PtPS [Pbcn, No. 60] by HSE06+D3 => average volume per atom 17.6 Å^3/atom
ScSbO₃ [R3m, No. 160] by r2SCAN+rVV10 => average volume per atom 14.6 Å^3/atom
Mn3Al10 [P63/mmc] by r²SCAN => average volume per atom 14.8 Å^3/atom
cubic Laves phase Co₂Zr by r²SCAN => average volume per atom 14.0 Å^3/atom [observed: volume = 13.89 Å³/atom (diffraction)]
GaCo₂Ge [Fm-3m, No. 225] by r²SCAN => average volume per atom 11.8 Å^3/atom
CuTi₃O [Cmcm, No. 63] by PBEsol => average volume per atom 12.7 Å^3/atom
WAl₂₄B₇N₃₂ [P1, No. 1] by r²SCAN => average volume per atom 9.7 Å^3/atom
PtUGe [Pnma, No. 62] by r²SCAN => average volume per atom 20.1 Å^3/atom [observed: PtUGe (Imm2): volume = 19.36 Å³/atom (diffraction)]